Simulation summary

Q: What does DFT-r2SCAN give for GeSi₈C [R3m] (+1% biaxial strain in the (10-10) plane)?
A: The c-axis lattice parameter is 46.39 angstrom, the ρ is 2.748 g/cm³, the average distance from each atom to its closest neighbor is 2.227 angstrom, the minimum first-shell distance around Si is 1.921 angstrom, the largest Si–ligand distance in the first coordination shell is 2.410 angstrom and the lattice strain Δd/d0 of the (10-10) planes is -0.580 %.

Task: estimate the DFT-r2SCAN result for T′-CuLa₂O₄ [I4/mmm] (-2.25% biaxial strain in the (100) plane).
Answer: c-axis lattice parameter 12.34 angstrom, ρ 6.861 g/cm³, average distance from each atom to its closest neighbor 2.191 angstrom, minimum first-shell distance around La 2.349 angstrom, largest La–ligand distance in the first coordination shell 2.370 angstrom and lattice strain Δd/d0 of the (100) planes 2.119 %
Experiment gives unstrained CuLa2O4 (Cmce) a density of 7.03 g/cm³ (single crystal, annealed in N2). Experiment gives unstrained CuLa2O4 (K2NiF4 type, I4/mmm) a = 3.77, c = 13.25 Å.

Q: What does DFT-HSE06 give for AgAlS2 [P3m1] (-0.5% biaxial strain in the (10-10) plane)?
A: The c-axis lattice parameter is 6.824 angstrom, the ρ is 4.520 g/cm³, the average distance from each atom to its closest neighbor is 2.405 angstrom, the minimum first-shell distance around S is 2.372 angstrom, the largest S–ligand distance in the first coordination shell is 2.713 angstrom and the lattice strain Δd/d0 of the (10-10) planes is 0.390 %.
In experiments on unstrained AgAlS2 (chalcopyrite, I-42d), the density is 3.94 g/cm³. In experiments on unstrained AgAlS2 (P3m1), a = 3.5, c = 6.84 Å (diffraction).

Q: What does DFT-r2SCAN give for CdHgC4N4Se4 [I-4] (remark: doubtful: two programs disagree under PBEsol)?
A: The c-axis lattice parameter is 4.635 angstrom.
Experiment gives it c = 4.511 Å (X-ray diffraction).

Task: estimate the DFT-r2SCAN result for Ag2HgGeTe4 [I-42m] (+0.5% biaxial strain in the (100) plane).
Answer: c-axis lattice parameter 12.77 angstrom, ρ 6.405 g/cm³, average distance from each atom to its closest neighbor 2.697 angstrom, minimum first-shell distance around Ag 2.769 angstrom, largest Ag–ligand distance in the first coordination shell 2.770 angstrom and lattice strain Δd/d0 of the (100) planes -0.704 %

Task: estimate the DFT-r2SCAN result for GaMnGe [P4/nmm] (-1.2% biaxial strain in the (100) plane).
Answer: c-axis lattice parameter 5.825 angstrom, ρ 7.025 g/cm³, average distance from each atom to its closest neighbor 2.499 angstrom, minimum first-shell distance around Ga 2.463 angstrom, largest Ga–ligand distance in the first coordination shell 2.831 angstrom and lattice strain Δd/d0 of the (100) planes 0.619 %
Experiment gives unstrained GaMnGe (Cu2Sb type, P4/nmm) a = 3.963, c = 5.895 Å.

Q: What does DFT-r2SCAN give for SnNi₃ [P6₃/mmc] (-1.2% uniaxial strain along [1-100])?
A: The c-axis lattice parameter is 4.220 angstrom, the ρ is 9.814 g/cm³, the average distance from each atom to its closest neighbor is 2.522 angstrom, the minimum first-shell distance around Sn is 2.601 angstrom, the largest Sn–ligand distance in the first coordination shell is 2.635 angstrom and the average transverse strain is 0.358 %.
When unstrained SnNi3 (hexagonal, P63/mmc) is measured, a = 5.286, c = 4.249 Å.

Q: What does DFT-r2SCAN give for wurtzite GaP [P6₃mc] (+2.4% biaxial strain in the (10-10) plane)?
A: The c-axis lattice parameter is 6.488 angstrom, the ρ is 3.988 g/cm³, the average distance from each atom to its closest neighbor is 2.365 angstrom, the minimum first-shell distance around P is 2.365 angstrom, the largest P–ligand distance in the first coordination shell is 2.414 angstrom and the lattice strain Δd/d0 of the (10-10) planes is -1.143 %.
Experimentally, GaP (P63mc) has a = 3.839, c = 6.34 Å (nanostructure, powder X-ray diffraction). Experimentally, unstrained GaP (zincblende, F-43m) has a density of 4.13 g/cm³ (300 K).

Q: What does DFT-HSE06 give for Li₃NaB₂F₁₀ [C2/m] (remark: doubtful: two programs disagree under PBEsol)?
A: The c-axis lattice parameter is 5.585 angstrom.

Task: estimate the DFT-HSE06 result for Ba2OsBiO6 [R-3] (+1.5% uniaxial strain along [1-100]) (remark: not the ground state).
Answer: c-axis lattice parameter 14.56 angstrom, ρ 8.344 g/cm³, average distance from each atom to its closest neighbor 2.160 angstrom, minimum first-shell distance around Ba 2.760 angstrom, largest Ba–ligand distance in the first coordination shell 3.140 angstrom and average transverse strain -0.561 %

Q: What does DFT-r2SCAN give for MoRbSeO₆ [P312] (+1% uniaxial strain along [11-20])?
A: The c-axis lattice parameter is 6.233 angstrom, the ρ is 4.145 g/cm³, the average distance from each atom to its closest neighbor is 1.984 angstrom, the minimum first-shell distance around Se is 1.841 angstrom, the largest Se–ligand distance in the first coordination shell is 1.895 angstrom and the average transverse strain is -0.347 %.

Task: estimate the DFT-r2SCAN result for ZnAlAsS [R3m] (+1% biaxial strain in the (10-10) plane).
Answer: c-axis lattice parameter 19.26 angstrom, ρ 3.840 g/cm³, average distance from each atom to its closest neighbor 2.368 angstrom, minimum first-shell distance around Al 2.320 angstrom, largest Al–ligand distance in the first coordination shell 2.423 angstrom and lattice strain Δd/d0 of the (10-10) planes -0.682 %